| formula | symmetry | system | theory | remark | result | measured |
|---|---|---|---|---|---|---|
| SrHfPd2 | P4/mmm | (110) surface, 4.8 Å film | TM | - | density of states within about 0.2 eV of the Fermi level 0.732 states/eV per atom | - |
| orthorhombic Sc2Co2Zn | #71 | - | rev-vdW-DF2 | - | density of states within about 0.2 eV of the Fermi level 0.749 states/eV per atom | - |
| In3Ga5P5As3 | Pmm2 | neutral In vacancy (next to 2 As and 2 P), 32-atom cell, from the pure elements | DFT (LDA) | doubtful: it includes the strain energy of another functional's geometry | formation energy 2.50 eV | - |
| monoclinic Hf2NiSi2 | #12 | (010) slab, 3.8-Å-thick slab | hybrid DFT (HSE06) | doubtful: it includes the strain energy of another functional's geometry | surface energy 2.45 J/m2 | - |
| orthorhombic Fe7CoB4 | #38 | neutral Co on the Fe site (CoFe) (site 5 of 5), 36-atom supercell, referenced to the pure elements | DFT (r2SCAN) | - | formation energy 0.17 eV | - |
| 4H hexagonal silver | - | - | DFT (r2SCAN) | - | volume 17.3 Å³/atom | volume 18.04 Å³/atom (diffraction) |
| hexagonal diplatinum silicide | - | Cr-for-Si substitution (CrSi) (site 1 of 2), Cr doping level: 16.7% | PBEsol+DMFT | - | largest lasting moment of a d shell in the paramagnet 2.667 μB; largest instantaneous moment of a d shell 3.125 μB | - |
| tetragonal Zr3GeO8 | #121 | Mo-for-Zr substitution (MoZr) (8-fold site), 1 out of 6 | DD-RSH-CAM | - | calculated widest gap near the Fermi level 3.991 eV; calculated gap between filled and empty levels 3.991 eV; net spin moment of the cell 2 μB; largest spin moment on one atom 1.763 μB | - |
| tetragonal ordered TiPtGe0.25Si0.75 | #121 | As-for-Si substitution (AsSi) (site 2 of 2), 1 out of 6 | DFT (r2SCAN) | - | lattice constant a 5.903 Å; lattice constant c 11.79 Å; mean distance from the doped site to its 4 nearest neighbours 2.589 Å; change in volume per atom 0.717 % | - |
| rhombohedral Co3Zn2Ge2 | #166 | - | rVV10 | - | density of states within about 0.2 eV of the Fermi level 0.669 states/eV per atom | - |
| hexagonal Cu6InSn | #187 | - | DFT (r2SCAN) | - | lattice constant a 5.500 Å; lattice constant c 4.263 Å; density 9.144 g/cm³; mean distance to the nearest neighbour 2.603 Å; shortest distance between two atoms 2.562 Å | - |
| orthorhombic CsHg2GaTe4 | #23 | (001) slab, 14.1-Å-thick slab | DFT (r2SCAN) | - | surface energy 0.12 J/m2 | - |
| tetragonal TaNb2Si2 | #127 | (100) slab, 13.4-Å-thick slab | DFT (LDA) | - | density of states within about 0.2 eV of the Fermi level 0.591 states/eV per atom | - |
| Mg14NiSn | Amm2 | neutral Sn interstitial, 32-atom cell | DFT (r2SCAN) | - | density of states within about 0.4 eV of the Fermi level 0.378 states/eV per atom | - |
| orthorhombic ordered Mg3PdAl0.5Ga0.5 | #25 | - | optB88-vdW | - | density of states within about 0.4 eV of the Fermi level 0.364 states/eV per atom | - |
| monoclinic Ru2Co3Ni2 | #8 | neutral Ni vacancy (VNi) (next to 6 Co, 2 Ni and 4 Ru), 28-site supercell | DFT (r2SCAN) | - | density of states within about 0.4 eV of the Fermi level 0.959 states/eV per atom; spin polarisation near the Fermi level -31.57 %; net spin moment of the cell 39.63 μB; largest spin moment on one atom 2.130 μB | - |
| orthorhombic ordered AgTe0.5S0.5 | #36 | (110) slab, 4.1-Å-thick slab | sX-LDA | - | calculated band gap 2.08 eV | - |
| chalcopyrite silver aluminum sulfide | - | - | DFT (LDA) | - | calculated widest gap near the Fermi level 1.777 eV; calculated gap between filled and empty levels 1.777 eV | band gap 3.13 eV (single crystal, room-temperature gap) |
| tetragonal Cr4AgZnSe8 | #119 | Bi-for-Se substitution (BiSe) (next to 1 Ag and 3 Cr), 1 out of 16 | DFT (r2SCAN) | - | lattice constant a 7.523 Å; lattice constant c 10.78 Å; mean distance from the doped site to its 4 nearest neighbours 2.797 Å; change in volume per atom 2.103 % | - |
| monoclinic Pt3Cu7 | #12 | (010) slab, 3.7-Å-thick slab | DFT (r2SCAN) | - | density of states within about 0.2 eV of the Fermi level 0.413 states/eV per atom | - |
| tetragonal ordered Cd0.5Zn0.5S | #119 | Te-for-S substitution (TeS) (next to 2 Cd and 2 Zn), 1 out of 16 | DD-RSH-CAM | - | calculated widest gap near the Fermi level 2.579 eV; calculated gap between filled and empty levels 2.579 eV | - |
| monoclinic V2Se3 | #8 | Ti-for-vanadium substitution (Ti_V) (site 2 of 3), 1 out of 12 | MACE-MPA-0 (machine-learned potential) | - | substitution energy -1.33 eV | - |
| orthorhombic Au4Si | #20 | (001) slab, 3.9-Å-thick slab | HSE12s | doubtful: it includes the strain energy of another functional's geometry | surface energy 1.10 J/m2 | - |
| trigonal HfZr4MoN6 | #156 | W-for-Zr substitution (WZr) (site 1 of 4), 1 out of 16 | HISS | - | density of states within about 0.4 eV of the Fermi level 0.205 states/eV per atom | - |
| Pd2Ni | - | film, in (001) orientation,, around 12 Å thick, {110} surface in the parent cubic setting, substitutional Pt on the outermost Pd sites | DFT-PBEsol | - | density of states within about 0.2 eV of the Fermi level 1.697 states/eV per atom; spin polarisation near the Fermi level -64.19 %; largest spin moment on one atom 0.931 μB | - |
| VW2 | I4/mmm | (001) surface, 9.2 Å film | hybrid DFT (HSE06) | - | calculated band gap 0.00 eV | - |
| tetragonal ScFeGe | #129 | Cr-for-Fe substitution (CrFe), 1 out of 8 | PBEsol+DMFT | - | largest lasting moment of a d shell in the paramagnet 1.940 μB; largest instantaneous moment of a d shell 2.704 μB | - |
| monoclinic Ir2Cu2SO5 | #8 | - | DFT-PBEsol | - | calculated band gap 0.00 eV | - |
| La4AgAl | P4/mmm | - | DFT (r2SCAN) | - | volume 30.3 Å³/atom | - |
| PdTaF6 | C2/m | sheet, 2 layers | vdW-DF3-opt2 | - | work function 6.36 eV | - |
| tetragonal BaSn2Ge2 | #139 | Cs-for-Ba substitution (CsBa), 1 out of 5 | r2SCAN+SOC | - | density of states within about 0.4 eV of the Fermi level 0.354 states/eV per atom | - |
| tetragonal ordered MgIn0.75Ga0.25 | #123 | (110) slab, 11.3-Å-thick slab | r2SCAN+rVV10 | - | surface energy 0.82 J/m2 | - |